r²SCANh gives Be2VN3 (space group Cmc21) a calculated minimum vertical gap between the valence and conduction bands of 2.86 eV, a mass density of 3.58 g/cm3 and an energy relative to competing phases of 50 meV/atom.
HSE06 hybrid DFT predicts that InSnAsSe (space group P3m1) has a calculated minimum vertical gap between the valence and conduction bands of 0.63 eV and a calculated SOC-corrected band gap of 0.42 eV.
HSE06 hybrid DFT gives Al2Mo3O8 (space group P6_3mc) a calculated minimum vertical gap between the valence and conduction bands of 1.29 eV and a calculated SOC-corrected band gap of 1.12 eV.
HSE06 hybrid DFT gives K4ZrTe4 (space group P2_1/c) a calculated minimum vertical gap between the valence and conduction bands of 2.84 eV.
HSE06 hybrid DFT gives BSO4F (space group R3) a calculated minimum vertical gap between the valence and conduction bands of 9.13 eV.
HSE06 hybrid DFT predicts that Cs4ZnGa2SnTe8 (space group Cc) has a calculated minimum vertical gap between the valence and conduction bands of 1.45 eV and a calculated SOC-corrected band gap of 1.33 eV.
HSE06 hybrid DFT gives Hg4ZnAs2Cl4 (space group I-4) a calculated minimum vertical gap between the valence and conduction bands of 3.06 eV.
HSE06 hybrid DFT predicts that hexagonal La2O3 has a calculated minimum vertical gap between the valence and conduction bands of 5.40 eV, a calculated SOC-corrected band gap of 5.26 eV, a mass density of 6.62 g/cm3 and an energy relative to competing phases of 19 meV/atom. In the lab, it shows a band gap of 5.5 eV and a density of 6.51 g/cm³ (theoretical full density). In the lab, La2O3 (C-form, Ia-3) shows an optical gap of 5.6 eV (film, onset of strong absorption, UV absorption edge).
HSE06 hybrid DFT predicts that Te5Se (space group P2/c) has a calculated minimum vertical gap between the valence and conduction bands of 1.31 eV.
HSE06 hybrid DFT gives ZnGeTe2 (space group R3m) a calculated minimum vertical gap between the valence and conduction bands of 1.05 eV, a mass density of 5.21 g/cm3 and an energy relative to competing phases of 136 meV/atom.
HSE06 hybrid DFT predicts that pyrite-type MgSe2 (space group Pa-3) has a calculated minimum vertical gap between the valence and conduction bands of 2.87 eV.
HSE06 hybrid DFT predicts that Cu2Hg2Cd2In2SnS9 (space group P1) has a calculated minimum vertical gap between the valence and conduction bands of 1.27 eV.
HSE06 hybrid DFT gives beta-NaFeO2-type LiInS2 a calculated minimum vertical gap between the valence and conduction bands of 3.32 eV. Experimentally, LiInS2 (Pna21) has a band gap of 3.59 eV (298 K).
HSE06 hybrid DFT gives ScHf2IrPt2SnBiSb (space group Imm2) a calculated minimum vertical gap between the valence and conduction bands of 0.97 eV.
HSE06 hybrid DFT predicts that 2H-MoSe2 has a calculated minimum vertical gap between the valence and conduction bands of 1.87 eV and a calculated SOC-corrected band gap of 1.46 eV. Measurements on it find a smallest direct gap of 1.54 eV (spectroscopic ellipsometry) and a band gap of 1.09 eV (2H, bulk).
HSE06 hybrid DFT predicts that YZr2Ni3InBi2 (space group Imm2) has a calculated minimum vertical gap between the valence and conduction bands of 0.44 eV.